{"formula": "InGeBr3", "sg": "No. 2", "case": "neutral Va(Ge) center, 30-atom host supercell", "xc": "HSE06", "calculated maximum bandgap in the neighbourhood of the Fermi energy [eV]": 1.832, "calculated ε(lowest unoccupied) − ε(highest occupied) [eV]": 1.832}
{"formula": "Ti3SnO8", "sg": "No. 3", "xc": "RS-DDH", "calculated maximum bandgap in the neighbourhood of the Fermi energy [eV]": 4.102, "calculated ε(lowest unoccupied) − ε(highest occupied) [eV]": 4.102}
{"formula": "Mg2SiO4", "sg": "No. 36", "case": "Se(Mg) center (6-fold site), 1-in-20 replacement", "xc": "HSE06", "calculated maximum bandgap in the neighbourhood of the Fermi energy [eV]": 4.179, "calculated ε(lowest unoccupied) − ε(highest occupied) [eV]": 4.179, "measured": "undoped Mg2SiO4 (forsterite, Pnma): band gap 8.7 eV (300 K, normal-incidence specular reflectance)"}
{"formula": "InGaAl4As6", "sg": "No. 6", "case": "Zn(Al) center (site 2 of 4), 1-in-16 replacement", "xc": "HSE06", "calculated maximum bandgap in the neighbourhood of the Fermi energy [eV]": 1.770, "calculated ε(lowest unoccupied) − ε(highest occupied) [eV]": 0.000}
{"formula": "I", "sg": "No. 63", "case": "Se(I) center (site 2 of 2), 1-in-32 replacement", "xc": "MN15", "remark": "doubtful", "calculated maximum bandgap in the neighbourhood of the Fermi energy [eV]": 2.363, "calculated ε(lowest unoccupied) − ε(highest occupied) [eV]": 2.363, "measured": "undoped I (Cmce): band gap 1.35 eV (electrical and photoconductivity measurements)"}
{"formula": "Sr3Hf3HO8", "sg": "No. 79", "case": "two widely spaced dopants", "xc": "HSE06", "remark": "doubtful: a hybrid seldom loses a moment, so this one has probably kept a false state from its start", "calculated maximum bandgap in the neighbourhood of the Fermi energy [eV]": 4.851, "calculated ε(lowest unoccupied) − ε(highest occupied) [eV]": 0.000, "net magnetic moment of the simulation cell (spin only) [μ_B]": 0.000, "maximum atom-resolved spin moment [μ_B]": 0.000}
{"formula": "MgIn2HfO6", "sg": "R3", "case": "neutral In-on-Hf antisite, 40-atom cell", "xc": "HSE06", "calculated maximum bandgap in the neighbourhood of the Fermi energy [eV]": 3.686, "calculated ε(lowest unoccupied) − ε(highest occupied) [eV]": 0.000, "net magnetic moment of the simulation cell (spin only) [μ_B]": 1, "maximum atom-resolved spin moment [μ_B]": 0.164}
{"formula": "ZrTi2GeO8", "sg": "No. 35", "case": "neutral Ti(Ge) center, 48-atom host supercell", "xc": "PBEsol", "calculated maximum bandgap in the neighbourhood of the Fermi energy [eV]": 1.712, "calculated ε(lowest unoccupied) − ε(highest occupied) [eV]": 1.712}
{"formula": "LiSr3TaO6", "sg": "No. 167", "case": "neutral Va(Sr) center, 44-atom host supercell", "xc": "HSE06", "calculated maximum bandgap in the neighbourhood of the Fermi energy [eV]": 4.750, "calculated ε(lowest unoccupied) − ε(highest occupied) [eV]": 0.413, "net magnetic moment of the simulation cell (spin only) [μ_B]": 2, "maximum atom-resolved spin moment [μ_B]": 0.444}
{"formula": "1T-HfSe2", "sg": "P-3m1", "case": "Re substituting for Hf, 1 in 18", "xc": "HISS", "calculated maximum bandgap in the neighbourhood of the Fermi energy [eV]": 1.465, "calculated ε(lowest unoccupied) − ε(highest occupied) [eV]": 1.465, "net magnetic moment of the simulation cell (spin only) [μ_B]": 3, "maximum atom-resolved spin moment [μ_B]": 2.289, "measured": "undoped HfSe2 (1T octahedral layered, P-3m1): band gap 1.13 eV"}
{"formula": "breyite (CaSiO3)", "case": "Sc(Ca) center (site 1 of 3), 1-in-6 replacement", "xc": "HSE06", "calculated maximum bandgap in the neighbourhood of the Fermi energy [eV]": 5.753, "calculated ε(lowest unoccupied) − ε(highest occupied) [eV]": 0.748, "net magnetic moment of the simulation cell (spin only) [μ_B]": 1, "maximum atom-resolved spin moment [μ_B]": 0.668}
{"formula": "antiferrodistortive SrTiO3", "case": "Bi(Sr) center, 1-in-8 replacement", "xc": "BEEF-vdW", "calculated maximum bandgap in the neighbourhood of the Fermi energy [eV]": 2.154, "calculated ε(lowest unoccupied) − ε(highest occupied) [eV]": 0.000, "measured": "undoped SrTiO3 (I4/mcm): band gap 3.2 eV (single crystal, 4.2 K, spectroscopic ellipsometry)"}
{"formula": "Pb3Cd3S5Se", "sg": "No. 1", "case": "neutral Va(S) center (site 1 of 5), 24-atom host supercell", "xc": "DD-r²SCANH", "calculated maximum bandgap in the neighbourhood of the Fermi energy [eV]": 0.715, "calculated ε(lowest unoccupied) − ε(highest occupied) [eV]": 0.593}
{"formula": "Sr2RuFeO6", "sg": "No. 12", "case": "neutral Va(Fe) center, 40-atom host supercell", "xc": "HSE06", "calculated maximum bandgap in the neighbourhood of the Fermi energy [eV]": 0.636, "calculated ε(lowest unoccupied) − ε(highest occupied) [eV]": 0.636, "net magnetic moment of the simulation cell (spin only) [μ_B]": 24, "maximum atom-resolved spin moment [μ_B]": 4.129}
{"formula": "KTaO3", "sg": "No. 15", "case": "neutral Va(Ta) center (4-fold site), 40-atom host supercell", "xc": "HSE06", "calculated maximum bandgap in the neighbourhood of the Fermi energy [eV]": 2.601, "calculated ε(lowest unoccupied) − ε(highest occupied) [eV]": 0.038, "net magnetic moment of the simulation cell (spin only) [μ_B]": 1, "maximum atom-resolved spin moment [μ_B]": 0.649, "measured": "undoped KTaO3 (cubic perovskite, Pm-3m): band gap 3.65 eV (77 K, second of two analyses of same data, Faraday effect)"}
{"formula": "Ga2SSe2", "sg": "No. 44", "case": "Te(Se) center, 1-in-18 replacement", "xc": "RS-DDH", "calculated maximum bandgap in the neighbourhood of the Fermi energy [eV]": 2.489, "calculated ε(lowest unoccupied) − ε(highest occupied) [eV]": 2.489}
{"formula": "aluminate sodalite Cd4Al6O12Te", "case": "Pb(Al) center, 1-in-12 replacement", "xc": "r2SCAN", "calculated maximum bandgap in the neighbourhood of the Fermi energy [eV]": 1.530, "calculated ε(lowest unoccupied) − ε(highest occupied) [eV]": 0.286}
{"formula": "UCdO4", "sg": "Cmmm", "case": "neutral Cd vacancy, 24-atom cell", "xc": "r2SCAN", "calculated maximum bandgap in the neighbourhood of the Fermi energy [eV]": 2.147, "calculated ε(lowest unoccupied) − ε(highest occupied) [eV]": 0.000}
{"formula": "Ag2CdP2S6", "case": "neutral P(S) center in a sheet, 33-atom host supercell", "xc": "vdW-DF2", "calculated maximum bandgap in the neighbourhood of the Fermi energy [eV]": 1.266, "calculated ε(lowest unoccupied) − ε(highest occupied) [eV]": 0.250}
{"formula": "RbAlC2O6", "sg": "No. 148", "case": "neutral Va(Al) center, 40-atom host supercell", "xc": "HSE06", "calculated maximum bandgap in the neighbourhood of the Fermi energy [eV]": 5.253, "calculated ε(lowest unoccupied) − ε(highest occupied) [eV]": 0.000, "net magnetic moment of the simulation cell (spin only) [μ_B]": 3, "maximum atom-resolved spin moment [μ_B]": 0.248}
{"formula": "Sc2InAlN4", "sg": "Cmmm", "case": "Mg substituting for Al, 1 in 6", "xc": "HSE06", "calculated maximum bandgap in the neighbourhood of the Fermi energy [eV]": 2.046, "calculated ε(lowest unoccupied) − ε(highest occupied) [eV]": 0.000}
{"formula": "Cd2Hg3Zn2Te7", "sg": "Cm", "case": "Cl substituting for Te (site 3 of 7), 1 in 21", "xc": "HSE06", "calculated maximum bandgap in the neighbourhood of the Fermi energy [eV]": 0.370, "calculated ε(lowest unoccupied) − ε(highest occupied) [eV]": 0.000}
{"formula": "ordered AlP0.125As0.375Sb0.5", "sg": "No. 6", "xc": "HSEsol", "calculated maximum bandgap in the neighbourhood of the Fermi energy [eV]": 1.223, "calculated ε(lowest unoccupied) − ε(highest occupied) [eV]": 1.223}
{"formula": "CaMg5P4", "sg": "No. 164", "case": "neutral Va(Mg) center (site 1 of 3), 40-atom host supercell", "xc": "LDA", "calculated maximum bandgap in the neighbourhood of the Fermi energy [eV]": 1.056, "calculated ε(lowest unoccupied) − ε(highest occupied) [eV]": 0.000}
{"formula": "CoSb2O3Br2", "case": "two-dimensional structure", "xc": "r2SCAN", "remark": "not the ground state", "calculated maximum bandgap in the neighbourhood of the Fermi energy [eV]": 1.841, "calculated ε(lowest unoccupied) − ε(highest occupied) [eV]": 1.841}
{"formula": "triclinic CuWO4", "sg": "P-1", "xc": "SCAN+rVV10", "remark": "not the ground state; doubtful", "calculated maximum bandgap in the neighbourhood of the Fermi energy [eV]": 1.019, "measured": "band gap 2.3 eV"}
{"formula": "CsTlTe", "sg": "No. 156", "xc": "GW (G0W0 from r²SCAN)", "calculated maximum bandgap in the neighbourhood of the Fermi energy [eV]": 2.840, "calculated ε(lowest unoccupied) − ε(highest occupied) [eV]": 2.840}
{"formula": "PtPd2Te3Se3", "case": "neutral Pt(Te) center in a sheet, 36-atom host supercell", "xc": "HSE06", "calculated maximum bandgap in the neighbourhood of the Fermi energy [eV]": 1.121, "calculated ε(lowest unoccupied) − ε(highest occupied) [eV]": 1.121}
{"formula": "SrY2F8", "sg": "No. 123", "case": "neutral Y(i) center, 33-atom host supercell", "xc": "HSE06", "calculated maximum bandgap in the neighbourhood of the Fermi energy [eV]": 7.551, "calculated ε(lowest unoccupied) − ε(highest occupied) [eV]": 0.000, "net magnetic moment of the simulation cell (spin only) [μ_B]": 1, "maximum atom-resolved spin moment [μ_B]": 0.257}
{"formula": "thortveitite-type Sc2Ge2O7", "case": "As(Ge) center, 1-in-8 replacement", "xc": "PBEsol", "calculated maximum bandgap in the neighbourhood of the Fermi energy [eV]": 2.685, "calculated ε(lowest unoccupied) − ε(highest occupied) [eV]": 0.198}
{"formula": "ordered CdS0.1Se0.5Te0.4", "sg": "No. 1", "xc": "HSE06", "calculated maximum bandgap in the neighbourhood of the Fermi energy [eV]": 0.958, "calculated ε(lowest unoccupied) − ε(highest occupied) [eV]": 0.958}
{"formula": "Rb2NaHoF6", "sg": "I4/m", "xc": "HSE06", "calculated maximum bandgap in the neighbourhood of the Fermi energy [eV]": 7.439, "calculated ε(lowest unoccupied) − ε(highest occupied) [eV]": 7.439, "maximum atom-resolved spin moment [μ_B]": 3.936}